α-Zr2N2S
functional: HSE06
formation energy from the elements: -1.87 eV atom⁻¹

FrFeF4 (Pmma)
functional: r2SCAN+U
maximum local magnetic moment: 4.02 μ_B
magnetisation μ0M: 0.00 T
energy advantage of parallel spin alignment over the best alternative arrangement: -98 meV per magnetic atom

B3SeS4 (P1)
functional: HSE06+D3
net magnetic moment μ: 0.00 μB/atom

NaCr2H6 (Fm-3m)
functional: r2SCAN
maximum local magnetic moment: 2.48 μ_B
magnetisation μ0M: 0.00 T
abs((N_↑ − N_↓)/(N_↑ + N_↓)) at EF: 0.0 %
energy advantage of parallel spin alignment over the best alternative arrangement: -7.9 meV per magnetic atom

TmP5 (P21/m)
functional: r2SCAN
remark: 4f moments left out
net magnetic moment μ: 0.00 μB/atom

RbMnBiTe (I4/mmm)
functional: r2SCAN
mean atomic volume: 34.8 Å^3/atom

MoO2Cl2 (Pnma)
functional: PBE
formation energy from the elements: -1.50 eV atom⁻¹
measured: MoO2Cl2 (phase not stated): formation enthalpy -717 kJ/mol (298 K)

RbBiS2 (R-3m)
functional: r2SCAN
formation energy from the elements: -0.91 eV atom⁻¹

VOF2 (Ima2)
functional: r2SCAN+U+rVV10
volumetric mass density: 3.41 g/cm^3
measured: VOF2 (phase not stated): density 3.396 g/cm³ (293 K, pycnometry)

VMnSi4 (P4/mmm)
functional: PBE
modulus of elasticity in shear: 135 GPa
Young's modulus: 324 GPa

ZnTe (P-43n)
functional: PBE
net magnetic moment μ: 0.00 μB/atom

MnTe2 (Fd-3m)
functional: r2SCAN
mean atomic volume: 28.0 Å^3/atom
measured: MnTe2 (Pa-3): volume 27.89 Å³/atom (diffraction)

CsB3O5 (Fdd2)
functional: r2SCAN
mean atomic volume: 14.5 Å^3/atom
measured: CsB3O5 (P212121): volume 13.49 Å³/atom (diffraction)

Li3CrF6 (R-3)
functional: r2SCAN+U
formation energy from the elements: -3.13 eV atom⁻¹

BiCuSCl2 (Cmcm), gap: HSE06, wavelength: 1550, thickness: 500
functional: PBE with spin-orbit coupling, by independent particles and with the shift to HSE06's gap, at long wavelengths
static refractive index (independent-particle approximation with spin-orbit coupling): 3.00
long-wavelength birefringence in the independent-particle approximation with spin-orbit coupling: 0.298

WOsB4 (Pmma)
functional: PBE
formation energy from the elements: -0.35 eV atom⁻¹

ScMoI2Br4 (Pmma)
functional: r2SCAN+rVV10
formation energy from the elements: -1.19 eV atom⁻¹

CuFe5O8 (R-3m)
functional: r2SCAN+U
volumetric mass density: 5.27 g/cm^3
signed distance to the hull of all other phases (positive above): 61 meV atom⁻¹
electronic density of states at the Fermi level N(EF): 0.07 per eV per atom

TlBaLaCuO5 (Aem2)
functional: r2SCAN
maximum local magnetic moment: 0.50 μ_B
magnetisation μ0M: 0.00 T
energy advantage of parallel spin alignment over the best alternative arrangement: -76.7 meV per magnetic atom

Li4LaMg4Al4 (I4/mmm)
functional: PBE
volumetric mass density: 2.37 g/cm^3
atomization energy per atom: 2.49 eV atom⁻¹
electronic density of states at the Fermi level N(EF): 0.48 per eV per atom

Pb3SiO5 (P-1)
functional: PBE
net magnetic moment μ: 0.00 μB/atom

K3Hg11 (Immm)
functional: r2SCAN
formation energy from the elements: -0.23 eV atom⁻¹

Cs2PdI4 (I4/mmm)
functional: HSE06
calculated lowest direct bandgap: 2.33 eV

TiTeI (C2/m)
functional: HSE06
calculated band-gap energy: 1.29 eV

Fe3O2(BO3) (P2/m)
functional: r2SCAN
maximum local magnetic moment: 3.69 μ_B
magnetisation μ0M: 0.57 T
abs((N_↑ − N_↓)/(N_↑ + N_↓)) at EF: 1 %
energy advantage of parallel spin alignment over the best alternative arrangement: -64 meV per magnetic atom
measured: Fe3O2(BO3) (low-temperature charge-ordered ludwigite, doubled c, Pnma): ordered moment 3.3 μB (for Fe, 10 K, neutron powder diffraction)

Zn3ScN3 (P63/mmc)
functional: HSE06
formation energy from the elements: -0.55 eV atom⁻¹

ZrSnF6 (Fm-3m)
functional: G₀W₀@r2SCAN (with r2SCAN's spin-orbit coupling added)
calculated direct bandgap Eg,dir (G0W0 with SOC): 7.53 eV
calculated ΔEg (direct minus fundamental, SOC-corrected G0W0): 0.00 eV

Cs5Pt4Tl (P-42m)
functional: r2SCAN
formation energy from the elements: 0.21 eV atom⁻¹

SiH2S (P21/c)
functional: r2SCAN+D4
volumetric mass density: 1.72 g/cm^3

Au2ReBr6 (C2/m)
functional: r2SCAN+rVV10
formation energy from the elements: -0.21 eV atom⁻¹

CaSnO3 (Pnma)
functional: a fit to the RPA's screening (on r2SCAN's bands)
screening wave vector: 1.44 Å⁻¹

P2Br2Cl5 (R3)
functional: r2SCAN+D4
net magnetic moment μ: 0.00 μB/atom